- gallium antimonide-I, +3% axial strain along [001] at fixed cross-section: PW91 calculated band gap 0.00 eV [lab value: unstrained GaSb (zincblende, F-43m): band gap = 0.81 eV (4 K)]
- lonsdaleite silicon, under 2 GPa: rSCAN calculated band gap 0.50 eV [lab value: Si (4-layer polytype, P63/mmc) at ambient pressure: band gap = 1.2 eV (optical transmission)]
- wurtzite magnesium telluride (P6₃mc): HSE06@PBE calculated band gap 3.28 eV [lab value: band gap = 3.49 eV (β, wurtzite, direct)]
- CsCl-type TiRu: RPBE calculated band gap 0.00 eV [lab value: band gap = 0 eV (B2, a metal, no gap)]
- CuLuS₂ (P3m1), fixed ScCuS₂ cell: DFT-HSE06 calculated band gap 2.05 eV
- Ca2AsI (R-3m): DFT (LDA) calculated band gap 1.22 eV
- GaInCu₂O₄ (R3̄m): DFT-r2SCAN calculated band gap 0.80 eV
- marcasite-type RuAs2 (Pnnm), -1% biaxial strain in the (001) plane: GW (G₀W₀@PBEsol) calculated band gap 0.76 eV [lab value: unstrained RuAs2 (Pnnm): optical gap = 0.8 eV (300 K, direct, approximate)]